{"compound": "P2HF5", "space_group": "P1", "method": "r2SCAN+D4", "volume [Å³/atom]": 15.3}
{"compound": "VIrO4", "space_group": "Pnc2", "method": "r2SCAN+rVV10", "volume [Å³/atom]": 10.1}
{"compound": "cubic perovskite CsHgF3", "space_group": "Pm-3m", "method": "DFT (r2SCAN)", "volume [Å³/atom]": 19.3, "experimental value": "volume = 19.09 Å³/atom (diffraction)"}
{"compound": "Li4TiO4 (lithium orthotitanate)", "space_group": "Fmm2", "method": "r2SCANh", "volume [Å³/atom]": 10.0}
{"compound": "Eu2IF3", "space_group": "P63/mmc", "method": "r2SCAN+rVV10", "volume [Å³/atom]": 19.4}
{"compound": "PtRb2C2", "space_group": "P-3m1", "method": "DFT (PBE)", "volume [Å³/atom]": 27.2, "experimental value": "volume = 26.08 Å³/atom (diffraction)"}
{"compound": "SrNiO3 (strontium nickelate)", "space_group": "Pnma", "method": "r2SCAN+U", "volume [Å³/atom]": 12.0}
{"compound": "Ti3AuC2", "space_group": "P63/mmc", "method": "DFT (r2SCAN)", "volume [Å³/atom]": 12.7}
{"compound": "Ni3TlPbS2", "space_group": "R-3m", "method": "r2SCAN+rVV10", "volume [Å³/atom]": 17.0}
{"compound": "WYb2CaO6", "space_group": "P21/c", "method": "DFT (PBE)", "volume [Å³/atom]": 13.1}
{"compound": "ReNaK2H6", "space_group": "Fm-3m", "method": "r2SCAN+rVV10", "volume [Å³/atom]": 13.5}
{"compound": "EuPtTlSn", "space_group": "Cmc21", "method": "DFT (r2SCAN)", "volume [Å³/atom]": 24.3}
{"compound": "Al3CuNi4", "space_group": "Im-3m", "method": "DFT (PBE)", "volume [Å³/atom]": 11.9}
{"compound": "SnFeCa3O6", "space_group": "R-3c", "method": "r2SCAN+U", "volume [Å³/atom]": 12.8}
{"compound": "HgSrSiS4", "space_group": "I-4", "method": "DFT (r2SCAN)", "volume [Å³/atom]": 24.1}
{"compound": "SiB3O6", "space_group": "C2", "method": "DFT (PBE)", "volume [Å³/atom]": 29.3}
{"compound": "Li2RbBO3", "space_group": "R32", "method": "DFT (r2SCAN)", "volume [Å³/atom]": 14.9}
{"compound": "BiTlF4", "space_group": "P4/mmm", "method": "DFT (r2SCAN)", "volume [Å³/atom]": 17.6}
{"compound": "KBBF (KBBF)", "method": "hybrid DFT (HSE06)", "volume [Å³/atom]": 12.1, "experimental value": "volume = 11.78 Å³/atom (diffraction)"}
{"compound": "AuCuCs2Br6", "space_group": "P4/mmm", "method": "r2SCAN+rVV10", "volume [Å³/atom]": 31.4}
{"compound": "WAlO4", "space_group": "C2/m", "method": "r2SCAN+U", "volume [Å³/atom]": 9.9, "experimental value": "volume = 9.78 Å³/atom (diffraction)"}
{"compound": "FeAgRb2Cl6", "space_group": "I4/m", "method": "r2SCAN+rVV10", "volume [Å³/atom]": 25.4}
{"compound": "wurtzite-derived Zn2SbN3", "space_group": "Cmc21", "method": "DFT (PBE)", "volume [Å³/atom]": 13.3}
{"compound": "Re2LiO6", "space_group": "Immm", "method": "DFT (r2SCAN)", "volume [Å³/atom]": 11.3}
{"compound": "TlMn2AsTe", "space_group": "Ama2", "method": "r2SCAN+rVV10", "volume [Å³/atom]": 26.9}
{"compound": "MgNa5SiAs", "space_group": "Pmma", "method": "DFT (PBE)", "volume [Å³/atom]": 24.9}
{"compound": "K4S3", "space_group": "R-3m", "method": "r2SCAN+rVV10", "volume [Å³/atom]": 29.9}
{"compound": "Rb2TlScF6", "space_group": "F-43m", "method": "r2SCAN0", "volume [Å³/atom]": 19.6}
{"compound": "Tl4BiO2F3", "space_group": "P4/nmm", "method": "r2SCAN+rVV10", "volume [Å³/atom]": 21.0}
{"compound": "BaLiP", "space_group": "P-6m2", "method": "r2SCAN+rVV10", "volume [Å³/atom]": 25.1}
{"compound": "BeLiBO3", "space_group": "P1", "method": "DFT (r2SCAN)", "volume [Å³/atom]": 7.9, "experimental value": "BeLiBO3 (P-1): volume = 8.54 Å³/atom (293 K, diffraction)"}
{"compound": "Ag4SiO4", "space_group": "P42/n", "method": "DFT (PBE)", "volume [Å³/atom]": 15.2, "experimental value": "volume = 14.75 Å³/atom (diffraction)"}